CaMg2PBi (#156) by GGA-PBEsol -> a-axis lattice constant 4.470 angstrom, c 7.255 angstrom, ρ 4.347 g/cc, nearest-neighbor distance averaged over all atoms 2.754 angstrom, shortest Mg–neighbor distance in the first coordination shell 2.605 angstrom, maximum distance from Mg to its first-shell neighbors 2.813 angstrom
LiFeNO4 (#19) by PBE+U -> a-axis lattice constant 4.559 angstrom, lattice constant b 5.938 angstrom, c 9.995 angstrom
Ni3Cu3Sn2 (#160), at 6 GPa by WC -> cell volume per atom 12.9 Å³/atom
LiNiO6Cl (#149) by HSE -> theoretical energy band gap 2.82 eV
CsTlVO3 (#63) by PBE+U -> largest local spin magnetic moment μ_spin 1.060 Bohr magnetons
FeCrO4, sheet, +1.5% uniaxial strain in its plane, at right angles to a shortest lattice vector by GGA-PBEsol -> lateral strain ε_lat (in-plane) -0.816 %
1T-PtSe2 (#164), [1-100] axis strained uniaxially by +2.4% by PBE+D3(BJ) -> DOS within ~0.2 eV of EF 0.233 states/eV per atom, strain energy per atom 4.717 meV atom⁻¹, axial stress under uniaxial loading (tensile positive) 3.293 GPa
Ag4SbAs (#99) by PET-MAD-S 1.6 (machine-learned potential) -> C44 1.08 GPa
NaAg4P2 (#166) by PBE+D3(BJ) (remark: doubtful: it includes the strain energy of another functional's geometry) -> formation enthalpy 0.02 eV atom⁻¹
In4NSb3 (#8) by GGA-PBEsol -> cell volume per atom 28.7 Å³/atom
rock-salt LiBr, at 1 GPa by TPSS -> theoretical energy band gap 5.35 eV; vs observed: LiBr (Fm-3m) at ambient pressure: band gap = 7.6 eV
EuPdCdIn (#216) by MACE-MPA-0 (machine-learned potential) (remark: without LO-TO splitting) -> ω_max(Γ) 121 cm^-1